DFT results

## PbSm2ZrO7 (space group Ama2)
hybrid DFT (HSE06) results
remark: 4f levels left out
computed bandgap energy: 3.53 eV

## PbMgF6 (space group R-3)
DFT (r2SCAN) results
mean atomic volume: 13.7 Å³ per atom
experiment: volume = 13.88 Å³/atom (diffraction)

## Ba2CaGa2N4 (space group Pnna)
r²SCAN+U ΔSCF, scaled to measurement results
estimated position of the lowest-energy 4f–5d absorption of trivalent cerium: 2.36 eV

## RbCa2Th2Ti4VO16 (space group P-1)
DFT (r2SCAN) results
mass density: 5.64 g/cm^3
E_hull (compound itself excluded from the hull): 42 meV/atom
cohesive energy per atom: 6.70 eV per atom

## Ta2SiTe4 (space group #2)
hybrid DFT (HSE06) results
computed bandgap energy: 0.28 eV

## Pd5Tl (space group #25), (001) surface
DFT (r2SCAN) results
non-dissociative H2O adsorption energy with the r2SCAN functional: -0.43 eV

## Si(CN2)2 (space group P-4n2), (111) surface
DFT (r2SCAN) results
E_surf: 0.91 J m⁻²

## In2Ga4O9 (space group P63/mcm)
DFT (r2SCAN) results
enthalpy of formation: -1.98 eV per atom

## Lu6MgPt7 (space group #148), (10-10) surface
DFT (r2SCAN) results
E_surf: 1.29 J m⁻²

## TiGe2O6 (space group #5)
hybrid DFT (HSE06) results
magnetic moment per atom: 0.00 μB/atom

## tetragonal BaNi2As2 (space group #139)
DFT (r2SCAN) results
rigidity modulus: 29 GPa
Young's modulus: 77 GPa

## NaDyTi2O6 (space group #31)
DFT (r2SCAN) results
enthalpy of formation: -3.33 eV per atom

## Fe6Ga (space group #166)
DFT (r2SCAN) results
rigidity modulus: 71 GPa
Young's modulus: 186 GPa

## NaGdRu3Si2As (space group #129)
DFT (r2SCAN) results
mean atomic volume: 17.6 Å³ per atom

## Hf2O3Te (space group #54)
r²SCAN+rVV10 results
enthalpy of formation: -3.08 eV per atom

## PbMg8Cd15Zn8O32 (space group #12)
r²SCANh results
enthalpy of formation: -1.69 eV per atom